Relaxed structures from a DFT study of P on Ta's site in LiTaO3 (R3c)

They can include metastable forms and reference structures, such as a clean host or a free molecule. Learned potentials proposed many of the starting structures, and made any amorphous part.

A periodic cell (Li16O48PTa15, charge +3, atomic moments summing to 0.9 μB), relaxed in r2SCAN:
80
Lattice="5.1374 -8.8982 0 -5.1374 -8.8982 0 -5.1374 -2.9661 -9.201" pbc="T T T"
Li -10.173 -11.974 -9.166
Li -7.656 -16.257 -9.113
Li -2.653 -16.327 -9.144
Li -5.039 -11.944 -9.103
Ta -5.143 -14.837 -8.477
Ta -7.555 -10.369 -8.533
Ta -2.572 -10.324 -8.493
Ta -5.2 -6.089 -8.537
O -4.198 -4.52 -7.971
O -4.194 -19.484 -7.454
O -4.1 -16.116 -7.492
O -6.789 -15.075 -7.514
O -1.614 -14.979 -7.462
O -4.538 -13.306 -7.473
O -4.163 -10.632 -7.48
O -1.921 -8.863 -7.468
O -7.021 -8.819 -7.514
O -4.147 -7.317 -7.511
O -6.73 -11.686 -7.445
O -1.482 -11.702 -7.3
Li -7.702 -13.365 -6.957
Li -2.665 -13.421 -6.885
Li -5.135 -17.711 -6.846
Li -5.106 -8.922 -6.785
O 0.915 -11.6 -6.378
Ta -2.543 -16.338 -6.165
Ta -2.596 -7.396 -6.171
Ta -5.151 -11.853 -6.14
P -0.662 -11.649 -5.992
O -3.232 -5.771 -5.256
O -3.621 -17.638 -5.237
O -3.119 -14.735 -5.219
O -6.212 -13.161 -5.176
O -0.859 -12.931 -5.203
O -3.506 -12.085 -5.166
O -0.898 -10.358 -5.232
O -5.77 -10.31 -5.204
O -3.593 -8.687 -5.179
O -6.067 -7.601 -5.172
O -0.941 -7.621 -5.2
Li -5.075 -14.834 -4.892
Li 0.012 -14.758 -4.561
Li -2.507 -19.148 -4.462
Li -2.718 -10.318 -4.442
Ta 0.002 -8.864 -3.853
Ta -2.621 -13.339 -3.818
Ta -5.142 -8.874 -3.842
Ta -2.479 -4.644 -3.757
O 0.981 -10.248 -2.978
O -2.012 -2.947 -3.017
O -1.673 -18.028 -2.922
O -1.544 -14.639 -2.914
O -4.238 -13.558 -2.874
O 0.947 -13.579 -2.91
O -1.936 -11.82 -2.879
O -4.123 -10.192 -2.894
O -1.634 -9.117 -2.91
O -4.496 -7.357 -2.874
O 0.699 -7.402 -2.871
O -1.571 -5.93 -2.819
Li -2.486 -16.346 -2.326
Li 0.012 -11.895 -2.28
Li -5.181 -11.786 -2.303
Li -2.638 -7.542 -2.271
Ta -2.538 -10.376 -1.56
Ta 2.548 -10.411 -1.582
Ta 0.076 -5.98 -1.568
Ta -0.003 -14.845 -1.54
O -3.136 -8.786 -0.654
O -0.948 -1.8 -0.69
O -0.982 -16.188 -0.563
O -0.646 -13.31 -0.6
O -3.576 -11.727 -0.624
O 1.538 -11.72 -0.622
O -0.917 -10.574 -0.581
O 1.7 -6.126 -0.563
O -0.683 -4.484 -0.643
O 1.994 -8.89 -0.539
O -0.878 -7.302 -0.537
O -3.517 -6.158 -0.51

A periodic cell (Li16O48PTa15, charge +1, atomic moments summing to 0.9 μB), relaxed in r2SCAN:
80
Lattice="5.1374 -8.8982 0 -5.1374 -8.8982 0 -5.1374 -2.9661 -9.201" pbc="T T T"
Li -2.572 -16.272 -9.155
Li -5.064 -11.924 -9.154
Li -2.543 -7.398 -9.149
Li -4.994 -3.018 -8.909
Ta -5.154 -14.833 -8.478
Ta -7.596 -10.364 -8.518
Ta -2.499 -10.367 -8.454
Ta -5.122 -5.957 -8.505
O -4.424 -4.486 -7.766
O -4.227 -19.253 -7.693
O -4.122 -16.134 -7.517
O -6.793 -15.047 -7.516
O -1.655 -15.046 -7.529
O -4.507 -13.312 -7.483
O -6.713 -11.687 -7.486
O -4.121 -10.648 -7.468
O -1.906 -8.854 -7.476
O -6.983 -8.844 -7.514
O -4.118 -7.312 -7.534
O -1.319 -11.652 -7.252
Li -2.554 -13.41 -6.855
Li -2.795 -4.309 -6.856
Li -5.117 -17.726 -6.837
Li -5.082 -8.913 -6.834
Ta -2.542 -16.324 -6.21
Ta -5.154 -11.868 -6.161
Ta -2.603 -7.386 -6.193
P -0.464 -11.682 -5.9
O 1.073 -11.73 -5.849
O -3.638 -17.621 -5.263
O -3.253 -5.793 -5.255
O -3.131 -14.744 -5.238
O -6.235 -13.158 -5.199
O -0.981 -12.976 -5.208
O -0.874 -10.379 -5.183
O -5.793 -10.319 -5.232
O -3.602 -8.691 -5.207
O -6.074 -7.597 -5.186
O -0.954 -7.61 -5.2
O -3.547 -12.08 -5.148
Li -5.068 -14.849 -4.723
Li 2.459 -10.384 -4.664
Li -0.013 -14.736 -4.621
Li -2.7 -10.327 -4.47
Ta -5.167 -8.888 -3.869
Ta -0.016 -8.869 -3.862
Ta -2.606 -13.34 -3.839
Ta -2.506 -4.623 -3.792
O 0.983 -10.23 -2.962
O -2.014 -2.943 -3.029
O -1.676 -18.003 -2.918
O -1.552 -14.655 -2.915
O -4.239 -13.594 -2.914
O 0.916 -13.562 -2.941
O -1.922 -11.826 -2.904
O -4.134 -10.204 -2.925
O -1.647 -9.117 -2.908
O -4.495 -7.374 -2.896
O 0.687 -7.398 -2.898
O -1.567 -5.895 -2.87
Li -2.517 -16.333 -2.313
Li 0.007 -11.865 -2.263
Li -0.016 -2.956 -2.258
Li -2.61 -7.525 -2.233
Ta 0.015 -14.846 -1.569
Ta -2.583 -10.415 -1.56
Ta 2.566 -10.412 -1.606
Ta 0.072 -5.961 -1.532
O -3.575 -11.801 -0.712
O -0.682 -4.486 -0.672
O -0.931 -1.806 -0.72
O -0.964 -16.178 -0.569
O -0.637 -13.324 -0.607
O 1.534 -11.707 -0.64
O -0.928 -10.593 -0.602
O -3.161 -8.844 -0.622
O -0.914 -7.315 -0.607
O -3.446 -6.13 -0.629
O 2.027 -8.908 -0.513
O 1.704 -6.181 -0.542
